Computed values

Calculations on Si5Ge3 (P-43m) with LDA yield a computed band gap of 0.40 eV.

With HSEsol, we obtain for AsO4V (Cmcm, #63) (remark: doubtful: the step to a band edge, which was taken from another method's bands, may not hold here) a computed band gap of 2.81 eV.

With PBE, we obtain for the (0001) Al3Pt2 surface (P-3m1, #164) (15.7 Å thick) a computed band gap of 0.00 eV.

With HSE06, we obtain for the (010) surface of HfTiS4 (Cmmm) (12.6 Å film) a computed band gap of 0.56 eV.

With PBEsol, we obtain for C3NbTaV (Imm2, #44) a computed band gap of 0.00 eV.

Measurements on Cu2Sb2Sr (P4/nmm) find a band gap of 0 eV (a metal, no gap). Calculations on Cu2Sb2Sr (P4/nmm, #129) with vdW-DF yield a computed band gap of 0.00 eV.

Calculations on the (110) PtSiZr surface (F-43m, #216) (10.7 Å thick) with HSE06@PBE (remark: doubtful: the step to a band edge, which was taken from another method's bands, may not hold here) yield a computed band gap of 0.33 eV.

Experiment gives GaTe (P63/mmc) a smallest direct gap of 1.45 eV (film, optical transmission). With PBE+D3(BJ), we obtain for a 2D sheet of hexagonal gallium(II) telluride (P6_3/mmc, #194) (3-layer-thick film) a computed band gap of 0.53 eV.

With PBE, we obtain for Zr3Pd4Si2 (P-62m) a computed band gap of 0.00 eV.

Calculations on a 2D sheet of ordered PtPdSe2Te0.5S1.5 with PBE0@PBE yield a computed band gap of 2.74 eV.

Measurements on InSb (zincblende, F-43m) find a band gap of 0.17 eV (300 K). With WC, we obtain for InSb (indium(III) antimonide) (P4/nmm, #129) a computed band gap of 0.00 eV.

Calculations on ordered InTe0.5Se0.5 (P3m1, #156) with HSE06@PBE yield a computed band gap of 0.72 eV.